Simulation summary

DFT-PBEsol predicts that rhombohedral Hf2MnOs3 [R-3m] has a magnetic moment of 0.33 Bohr magnetons per atom.

DFT-r2SCAN gives tetragonal Rh5Ni2 [I4/mmm] a magnetic moment of 0.36 Bohr magnetons per atom.

SCAN gives monoclinic WV3O8 [P2/m] (+2.4% shear, axes [010] and [001]) a magnetic moment of 0.35 Bohr magnetons per atom.

DFT-r2SCAN predicts that rocksalt NiO (antiferromagnetic order between adjacent (001) planes) has a magnetic moment of 0.00 Bohr magnetons per atom.

OFR2 predicts that FePdNi6 [P-6m2] has a magnetic moment of 0.88 Bohr magnetons per atom.

DFT-r2SCAN gives CoAgCu6 [Pmm2] a magnetic moment of 0.00 Bohr magnetons per atom.

DFT-r2SCAN predicts that cubic CrFe3S4 [P-43m] (remark: doubtful: the cells may be in different spin or electronic states, so their differences needn't come from the stated change) has a magnetic moment of 1.00 Bohr magnetons per atom.

AM05 predicts that tetragonal Rb2CoF4 [I4/mmm] (FM) has a magnetic moment of 0.43 Bohr magnetons per atom.

MS-PBEl predicts that tetragonal Mn4Co2GaSi [P-4m2] (remark: doubtful) has a magnetic moment of 0.62 Bohr magnetons per atom.

DFT-PBEsol gives rhombohedral CaCoF6 [R-3m] a magnetic moment of 0.12 Bohr magnetons per atom.

HSE12s predicts that ZrMn6GaPb5 [P-6m2] (remark: not the ground state) has a magnetic moment of 1.91 Bohr magnetons per atom.

LDA (VWN) gives ScNbMnFe [P42/mmc] a magnetic moment of 0.00 Bohr magnetons per atom.

SCAN predicts that cubic VCrMnGe [F-43m] (remark: doubtful) has a magnetic moment of 0.50 Bohr magnetons per atom.

WC gives tetragonal YTi2BiO6 [I4mm] a magnetic moment of 0.17 Bohr magnetons per atom.

mBEEF gives orthorhombic MnCo4Al2Cd [Pmmm] (in the MnCo4Al2In lattice) a magnetic moment of 0.87 Bohr magnetons per atom.

DFT-HSE06 predicts that monoclinic Rh3VAs4 [Pm] has a magnetic moment of 0.20 Bohr magnetons per atom.

HISS predicts that monoclinic Fe7Si2O12 [C2/c] has a magnetic moment of 1.43 Bohr magnetons per atom.

DFT-PBEsol predicts that tetragonal CoPt3 [P4/nmm] has a magnetic moment of 0.54 Bohr magnetons per atom. Measurements on Co0.25Pt0.75 (Pm-3m) find a saturation moment per atom of 0.61 μB.

LDA (VWN) gives SrCaRu2O6 [P4/mmm] a magnetic moment of 0.27 Bohr magnetons per atom.

AM05+U gives cubic PbVO3 [Pm-3m] a magnetic moment of 0.20 Bohr magnetons per atom.

OFR2 predicts that tetragonal Cs2MoBr5I [I4mm] (-2.25% equibiaxial strain in (001)) has a magnetic moment of 0.22 Bohr magnetons per atom.

DFT (LDA) predicts that hexagonal CeFe2Zn3 [P6/mmm] has a magnetic moment of 0.00 Bohr magnetons per atom.

DFT-PBEsol gives cubic V2Si2O7 [Fd-3m] a magnetic moment of 0.36 Bohr magnetons per atom.

DFT (LDA) gives orthorhombic FeCoB2 [Amm2] (biaxially strained by +3% in the (100) plane, cell otherwise fixed) a magnetic moment of 0.26 Bohr magnetons per atom.

DFT-HSE06 predicts that tetragonal CoPtPd2 [I-4m2] has a magnetic moment of 0.82 Bohr magnetons per atom.

DFT-HSE06 gives tetragonal Sr2RuMnO6 [P4/mcc] a magnetic moment of 0.58 Bohr magnetons per atom.

DFT-PBEsol gives rhombohedral ScHf2Fe9 [R-3m] a magnetic moment of 1.07 Bohr magnetons per atom.

DFT-r2SCAN predicts that orthorhombic CrNiSi [Pnma] (90° spiral magnetic order) has a magnetic moment of 0.00 Bohr magnetons per atom.

vdW-DF2 predicts that monoclinic Ag3Rh3Co6Al4 [Cm] has a magnetic moment of 0.54 Bohr magnetons per atom.

DFT-PBEsol predicts that Ni2Mo3O8 [P63mc] (-2% biaxial strain in the (0001) plane) (remark: doubtful: this method may have relaxed the cell to another structure than the given one) has a magnetic moment of 0.31 Bohr magnetons per atom.

GAM predicts that monoclinic NiGa2S4 [C2/m] has a magnetic moment of 0.00 Bohr magnetons per atom.

r2SCANh gives CdCrF6 [R-3] a magnetic moment of 0.25 Bohr magnetons per atom.